Computed values

- CsCl-type cesium bromide: GGA-PBE net moment 0.0 μB/atom
- CaBe$_{2}$N$_{2}$ (#140): HSE06 hybrid DFT energy of formation -1.2 eV/atom
- NaYBeF$_{6}$ (#11): r2SCAN meta-GGA energy of formation -3.8 eV/atom
- silver perrhenate (#121): r2SCAN meta-GGA volume 15 Å³/atom; vs experimental value: AgReO4 (I41/a): volume 14.18 Å³/atom (297 K, diffraction)